formula  space group  system  theory  remark  result  experiment
KLiTa₂Se₆  R3  -  GGA-PBEsol  -  ΔH_f -0.73 eV atom⁻¹  -
LiInTe₂  R3m  -  GGA-PBEsol  -  cell length a 4.507 Å; unit-cell edge length c 21.70 Å; ρ 4.919 g cm⁻³; average nearest-neighbor distance ⟨d_NN⟩ 2.702 Å; shortest bond length from In to its first coordination sphere 2.679 Å; distance from indium to the furthest atom in its first coordination sphere 2.891 Å  LiInTe2 (tetragonal, I-42d): density = 4.87 g/cm³
MoSiC₂  P3m1  P3m1 site ordering, fraction of unlike pairs = 38%  r²SCAN  doubtful: it includes the strain energy of another functional's geometry  energy per atom referenced to the P3m1-ordered phase with 25% unlike pairs 64.99 meV/atom  -
Mg₄SnSiO₈  P2/m  external pressure of 3 GPa  GGA-PBE  -  distance from magnesium to the furthest atom in its first coordination sphere 2.232 Å; volume strain ε_V -2.439 %  -
TiS  Cmcm  -  GGA-PBE  -  volume per atom 14.9 Å³/atom  TiS (R-3m): volume = 14.86 Å³/atom (diffraction)
TaW₂ReS₈  P6̄m2  -  PBE+D3(BJ)  -  volume per atom 17.7 Å³/atom  -
SnPtS₄  P3̄m1  -  PBE+D3(BJ)  -  elastic stiffness coefficient c13 23.13 GPa; elastic stiffness coefficient c33 30.77 GPa; elastic stiffness coefficient c44 16.73 GPa; ν (Hill average) 0.237  -
L10 CoPt  P4/mmm  spins ferromagnetic  GGA-PBEsol  -  volume per atom 13.0 Å³/atom  CoPt (P4/mmm): volume = 13.34 Å³/atom (diffraction)
Mo₂N  I4₁/amd  +2.4% biaxial (001) strain at constant perpendicular cell length  GGA-PBEsol  -  density of states within about 0.2 eV of the Fermi energy 0.710 states/eV per atom; energy difference ΔE with respect to the unstrained lattice 30.53 meV/atom; average in-plane stress (tensile positive) 16.40 GPa  -
CsSnI2Br  Imma  C2/m order  GGA-PBEsol  -  ΔH_f -1.20 eV atom⁻¹  -
W₃NbS₄Se₄  P3m1  -  PBE+D3(BJ)  -  calculated bandgap 0.00 eV  -
MgCd₂SSe₂  Imm2  -  GGA-PBE  -  distance from selenium to the furthest atom in its first coordination sphere 2.673 Å  -
Ge₂ZrTiO₆  Fm3̄m  -  SevenNet-0 (machine-learned potential)  -  ΔH_f -1.96 eV atom⁻¹  -
Zr₄CN₃  R3̄m  ε_biax = +1.5% in the (101̄0) plane  PET-OMAD-S (machine-learned potential)  -  volume per atom 12.3 Å³/atom  -
2H-ScCuO₂  P6₃/mmc  ε_biax = +2.4% in the (101̄0) plane  GGA-PBEsol  -  energy difference ΔE with respect to the unstrained lattice 14.51 meV/atom; average in-plane stress (tensile positive) 7.486 GPa  -
α-Ga₂O₃  R3̄c  ε_biax = -1.5% in the (0001) plane  optB88-vdW  -  harmonic mean of the directional hole effective masses 1.295 m_e  -